DFT results

- In3B3As4Sb2 (P3m1, #156): GGA-PBEsol cell volume per atom 21.9 Å3/atom
- Rb2CaSnO4 (P2/m, #10): r2SCAN+D3(BJ) cell volume per atom 15.7 Å3/atom
- CaZn2Si2 (I4/mmm, #139): HSE cell volume per atom 18.3 Å3/atom
- Y2NiCu (Amm2, #38): MACE-MPA-0 (machine-learned potential) cell volume per atom 21.0 Å3/atom
- Ag2Al (Fm-3m): HSE cell volume per atom 19.3 Å3/atom
- Ba3CaTe4 (Cmmm), -2% biaxial strain in the (001) plane: r²SCAN cell volume per atom 40.1 Å3/atom
- ordered SnS0.25Te0.75 (R-3m, #166): DFT-LDA cell volume per atom 28.4 Å3/atom
- Zn3CdO2S2 (C2): r²SCAN cell volume per atom 16.3 Å3/atom
- PdPtH6 (R-3, #148): SG4 cell volume per atom 7.8 Å3/atom
- K2NaRhI4Br2 (C2/m, #12): GGA-PBEsol cell volume per atom 36.6 Å3/atom
- Ag5Pd (R32): SevenNet-l3i5 (machine-learned potential) cell volume per atom 17.5 Å3/atom
- PtTe2 (P-3m1): GGA-PBEsol cell volume per atom 24.2 Å3/atom [experiment: volume = 24.43 Å³/atom (diffraction)]
- Li2Ba2PAs (P-6m2): DFT-LDA cell volume per atom 24.9 Å3/atom
- ferroelectric LiTaO3 (R3c, #161), uniaxially strained by -3% along [0001]: GGA-PBEsol cell volume per atom 10.4 Å3/atom [experiment: unstrained LiTaO3 (R3c): volume = 10.57 Å³/atom (293 K, diffraction)]
- ordered Cd0.5Mg0.5S0.25Te0.5Se0.25 (Amm2, #38): PET-OMat-S (machine-learned potential) cell volume per atom 30.7 Å3/atom
- Cu3AuIn8 (Pm-3m): GGA-PBEsol cell volume per atom 21.2 Å3/atom
- V4CN3 (Cmm2): GGA-PBEsol cell volume per atom 8.5 Å3/atom
- ZrAu2Ga (I4/mmm, #139): r2SCAN+SOC cell volume per atom 18.1 Å3/atom
- B3N2P (Imm2), -1.5% biaxial strain in the (100) plane: GGA-PBEsol cell volume per atom 7.4 Å3/atom
- ordered Mg0.25Hg0.75O (I4/mmm, #139): r²SCAN cell volume per atom 13.6 Å3/atom
- AlInGa2N2As2 (Pm): GGA-PBEsol cell volume per atom 17.2 Å3/atom
- MnGaSn (I4mm), +1% biaxial strain in the (001) plane: HSE cell volume per atom 20.4 Å3/atom
- K2TlCl3 (Immm, #71): r²SCAN cell volume per atom 31.9 Å3/atom
- AlP (Cmc2_1, #36): PET-OMAD-S (machine-learned potential) cell volume per atom 20.5 Å3/atom